DFT results

At the r2SCAN level, Lu₆N₃OS₂ (space group C2/m) (remark: without LO-TO splitting) shows a highest phonon wavenumber at q = 0 (without LO–TO splitting) of 483 cm-1.

According to HSE12, CdMg₂O₃ (space group P3̄m1) has a calculated minimum vertical band gap of 4.250 eV.

At the r2SCAN level, LaPdGaSn (space group R3m) (on the lattice of LaPdGaAl) shows a mean density of states in a window of roughly ±0.2 eV centred on E_F of 0.461 states/eV per atom, a mean carrier speed at the Fermi energy of 5.598 10⁵ m/s, a direction-averaged Drude plasma frequency of 4.430 eV, a ħω_p,ab of 4.802 eV, a Drude plasma energy ħω_p along the c axis of 3.573 eV and a (ρλ)_avg over directions of 15.35 10⁻¹⁶ Ω m².

In experiments on GeMg2O4 (Fd-3m), the volume is 10.01 Å³/atom (diffraction). According to PBEsol+D3(BJ), gamma-GeMg₂O₄ has a cell volume per atom of 10.0 A^3/atom.

At the MACE-MPA-0 (machine-learned potential) level, KHfO3 (space group C2/m) shows a cell volume per atom of 14.7 A^3/atom.

At the PBEsol level, Al₂As₅Ga₂In₂Sb (space group P1) shows a conduction-band effective mass of 0.04 mₑ.

According to mBEEF, AlGa₂N₄Sc (space group Cmmm) (+2% biaxial strain in the (010) plane) has an E_strained − E_unstrained of 9.021 meV atom⁻¹ and an average in-plane normal stress (+ tensile, − compressive) of 5.922 GPa.

At the r2SCAN level, delta-HfN (+5.4% shear strain between [110] and [001]) shows a lowest Γ-point phonon frequency excluding acoustic modes (imaginary reported as negative) of 484.4 cm-1, an e-ph coupling constant of 0.930 and a mean free path l_e of conduction electrons at 300 K of 4.538 nm.

According to HSE06, Hf₂NTi (space group Immm) has a mean density of states in a window of roughly ±0.2 eV centred on E_F of 0.336 states/eV per atom and a mean carrier speed at the Fermi energy of 5.029 10⁵ m/s.

According to PET-MAD-S 1.6 (machine-learned potential), BiInTe₂ (space group R3̄m) has a cell volume per atom of 34.1 A^3/atom.

At the AM05 level, Al₂BGaN₄ (space group I4̄2m) (remark: doubtful: it includes the strain energy of another functional's geometry) shows a ΔH_f of -1.15 eV atom⁻¹.

According to optB88-vdW, BiPSr₂Zn (space group P2₁/m) (remark: doubtful: the gap is so narrow that the bands may be inverted) has a conduction-band effective mass of 0.06 mₑ.

According to r2SCAN, CsRbMg3SiAs4 (space group P2) has a mean Rb–neighbor distance (20 nearest neighbors) of 4.119 Å and a mean Cs–neighbor distance (20 nearest neighbors) of 4.120 Å.

At the r2SCAN+rVV10 level, IrRu₃ (space group P6₃/mmc) shows a cell volume per atom of 13.6 A^3/atom.

According to revTPSS, CdMgS₂ (space group R3m) (+0.5% uniaxial strain along [0001]) has a calculated minimum vertical band gap of 2.001 eV.

At the HSE06 level, gamma''-NbNi3 (space group I4/mmm) (+2% uniaxial strain along [001], other dimensions held) (remark: without LO-TO splitting) shows a highest phonon wavenumber at q = 0 (without LO–TO splitting) of 247 cm-1.

According to r2SCAN, chi-Co₃W (+3% biaxial strain in the (10-10) plane, other dimensions held) has a lowest Γ-point phonon frequency excluding acoustic modes (imaginary reported as negative) of 79.75 cm-1.

At the r2SCAN level, KLaO₆Ti₂ (space group C2/m) (remark: without LO-TO splitting) shows a highest phonon wavenumber at q = 0 (without LO–TO splitting) of 834 cm-1.

According to PBEsol, Ba₄I₂STe (space group P2/m) has a bulk modulus B of 31 GPa.

According to r2SCAN+D3(BJ), VSn2S3Se3 (space group R3) has a ΔH_f of -0.59 eV atom⁻¹.

Experiment gives unstrained O6Ru2Sr (layered hexagonal, Ru honeycomb, P-31m) a highest zone-centre phonon of 632.5 cm⁻¹ (powder, 300 K, polarized Raman). According to PBEsol, O₆Ru₂Sr (space group P3̄1m) (+0.75% shear strain between [1-100] and [0001]) (remark: without LO-TO splitting) has a highest phonon wavenumber at q = 0 (without LO–TO splitting) of 652 cm-1.

According to PBEsol, Ag7In (space group Fm-3m) has a ρ(300 K) of 3.9 μΩ-cm.

At the HSE06 level, CoFe₇ (space group Im3̄m) shows a calculated energy band gap of 0.00 eV.

According to GAM, Co₄NbSi₄Ta₃ (space group P4̄3m) (remark: doubtful) has a harmonic mean of the directional hole effective masses of 0.676 mₑ.